r²SCAN run on tetragonal Al1 Cr1 Pt6 [P4/mmm, No. 123] finished: volume = 15 Å³/atom
r²SCAN+rVV10 run on orthorhombic Co1 Ge2 Zr1 [Cmcm, No. 63] finished: volume = 16 Å³/atom
r²SCAN run on monoclinic O8 W2 Zr1 [C2/c, No. 15] finished: volume = 13 Å³/atom; vs measured: O8 W2 Zr1 (P213): volume = 17.44 Å³/atom (diffraction)
r²SCANh run on B1 YN finished: volume = 15 Å³/atom; vs measured: volume = 14.65 Å³/atom (diffraction)
r²SCAN+rVV10 run on hexagonal Cu1 Sb1 [P63/mmc, No. 194] finished: volume = 19 Å³/atom
PBE0 run on monoclinic Cd2 O5 Te1 [C2/c, No. 15] finished: volume = 13 Å³/atom
r²SCAN run on Be2Sn2As3P [C2] finished: volume = 22 Å³/atom
r²SCAN run on Y2ZnO2 [I4/mmm] finished: volume = 18 Å³/atom
r²SCAN run on Ca5Al9 [R-3m] finished: volume = 23 Å³/atom
r²SCAN run on tetragonal Cu2 Nb1 Ni5 [I4/mmm, No. 139] finished: volume = 11 Å³/atom
r²SCAN run on Ra3CdO4 [R-3c] finished: volume = 21 Å³/atom
r²SCAN run on V5Se4 [I4/m], no spin finished: volume = 17 Å³/atom
r²SCAN run on tetragonal Mn2 Pt5 Zn1 [P4/mmm, No. 123] finished: volume = 15 Å³/atom
r²SCAN+rVV10 run on monoclinic Ag2 Cd1 S3 Se1 Sn1 [Cm, No. 8] finished: volume = 25 Å³/atom
r²SCAN run on cubic Si1 Ti1 [Fm-3m, No. 225] finished: volume = 16 Å³/atom
r²SCAN+rVV10 run on tetragonal Li2 Pd2 Si1 [I4/mmm, No. 139] finished: volume = 14 Å³/atom
r²SCAN run on ζ-Ta4C3 [R-3m] finished: volume = 12 Å³/atom
r²SCAN run on rhombohedral Ga3 Hf2 Ni1 [R-3m, No. 166] finished: volume = 16 Å³/atom
r²SCAN+rVV10 run on orthorhombic As3 Rb4 [Cmcm, No. 63] finished: volume = 36 Å³/atom
HSE06 run on monoclinic Ge1 O8 W2 [P2/c, No. 13] finished: volume = 11 Å³/atom
r²SCAN+rVV10 run on CsLaZnTe3 [Cmcm] finished: volume = 38 Å³/atom; vs measured: volume = 37.97 Å³/atom (153 K, diffraction)
r²SCAN+rVV10 run on monoclinic Ge2 Mo1 O5 [P21/c, No. 14] finished: volume = 16 Å³/atom
HSE06 run on monoclinic Al4 Ba1 O7 [C2/c, No. 15] finished: volume = 14 Å³/atom
optB86b-vdW run on Sn2S3 [P-3m1] finished: volume = 23 Å³/atom; vs measured: Sn2S3 (Pnma): volume = 23.28 Å³/atom (diffraction)